Calculated properties

Mn7O6Br2 (P-4m2)
functional: r2SCAN+U
ρ: 4.38 g/cc
signed distance to the hull of all other phases (positive above): 53 meV per atom

S2N2 (P21/c)
functional: rev-vdW-DF2
ρ: 2.35 g/cc
signed distance to the hull of all other phases (positive above): 674 meV per atom
experimental value: density 2.24 g/cm³ (monoclinic, 291 K)

PaB (Cmcm)
functional: r²SCAN
ρ: 13.02 g/cc
signed distance to the hull of all other phases (positive above): 211 meV per atom
cohesive energy: 6.59 eV/atom
DOS(EF): 1.13 per eV per atom

N2S3O (P1)
functional: r2SCAN+D4
ρ: 2.01 g/cc

thenardite-type Cd2SiO4
functional: r2SCAN+rVV10
ρ: 6.08 g/cc
cohesive energy: 4.81 eV/atom

YCo3Zn2 (P6/mmm)
functional: GGA-PBE
ρ: 7.39 g/cc
signed distance to the hull of all other phases (positive above): 57 meV per atom
cohesive energy: 3.74 eV/atom
DOS(EF): 0.79 per eV per atom

LiO2 (R-3m)
functional: r²SCAN
ρ: 2.40 g/cc
signed distance to the hull of all other phases (positive above): 41 meV per atom
cohesive energy: 3.41 eV/atom
DOS(EF): 0.27 per eV per atom

LaN (Pnma)
functional: optB88-vdW
ρ: 6.81 g/cc
experimental value: LaN (cubic, Fm-3m): density 6.73 g/cm³ (298 K)

LiCaIr (Pnma)
functional: r²SCAN
ρ: 7.02 g/cc
cohesive energy: 3.68 eV/atom
DOS(EF): 0.18 per eV per atom

CrOF (P3m1)
functional: r2SCAN+rVV10
ρ: 4.31 g/cc
signed distance to the hull of all other phases (positive above): 197 meV per atom
cohesive energy: 5.07 eV/atom

ZnIn2Te4 (I-4)
functional: r²SCAN
ρ: 5.56 g/cc
signed distance to the hull of all other phases (positive above): -16 meV per atom
cohesive energy: 2.70 eV/atom
experimental value: density 5.8 g/cm³

antifluorite Na2S (Fm-3m)
functional: r²SCAN
ρ: 1.88 g/cc
signed distance to the hull of all other phases (positive above): -602 meV per atom
cohesive energy: 2.98 eV/atom
experimental value: density 1.86 g/cm³ (fluorite, pycnometric), cohesive energy 2.94 eV per atom (heats of formation)

InSb
functional: r²SCAN
ρ: 5.58 g/cc
signed distance to the hull of all other phases (positive above): -233 meV per atom
cohesive energy: 2.72 eV/atom
DOS(EF): 0.00 per eV per atom
experimental value: density 5.7751 g/cm³ (zincblende, 300 K), cohesive energy 2.81 eV per atom (with the zero-point energy taken out)

Fe2V4O13 (P-1)
functional: r2SCAN+U
ρ: 2.47 g/cc
experimental value: Fe2V4O13 (phase not stated): density 3.12 g/cm³ (crystalline phase)

CsCrBrCl2 (P4/mbm)
functional: r2SCAN+U+rVV10
ρ: 4.06 g/cc
signed distance to the hull of all other phases (positive above): 20 meV per atom

NiPd3Zn (I4mm)
functional: r²SCAN
ρ: 10.72 g/cc
signed distance to the hull of all other phases (positive above): 46 meV per atom
cohesive energy: 3.93 eV/atom
DOS(EF): 0.54 per eV per atom

LiAcSb2 (P4/nmm)
functional: r²SCAN
ρ: 6.86 g/cc
signed distance to the hull of all other phases (positive above): -32 meV per atom
cohesive energy: 3.60 eV/atom
DOS(EF): 0.18 per eV per atom

K2PtAs2 (Pnma)
functional: r²SCAN
ρ: 4.41 g/cc
cohesive energy: 3.24 eV/atom

YAlF6 (Fm-3m)
functional: r²SCAN
ρ: 3.04 g/cc
signed distance to the hull of all other phases (positive above): 43 meV per atom
cohesive energy: 5.76 eV/atom

LaMgPd2 (Fm-3m)
functional: GGA-PBE
ρ: 7.25 g/cc
signed distance to the hull of all other phases (positive above): 100 meV per atom
cohesive energy: 3.96 eV/atom
DOS(EF): 0.54 per eV per atom

Ti3Cr3BP2 (P-62m)
functional: r²SCAN
ρ: 5.60 g/cc
signed distance to the hull of all other phases (positive above): 27 meV per atom
cohesive energy: 4.99 eV/atom
DOS(EF): 0.64 per eV per atom

BiHgO2I (Cmcm)
functional: r2SCAN+rVV10
ρ: 9.01 g/cc
cohesive energy: 2.88 eV/atom

Li2Si2O5 (P-4)
functional: r²SCAN
ρ: 2.35 g/cc
signed distance to the hull of all other phases (positive above): 79 meV per atom
cohesive energy: 5.72 eV/atom
experimental value: Li2Si2O5 (Cc): density 2.454 g/cm³

TiCrCo2Si2 (I-42d)
functional: r²SCAN
ρ: 5.75 g/cc
signed distance to the hull of all other phases (positive above): 154 meV per atom
cohesive energy: 4.91 eV/atom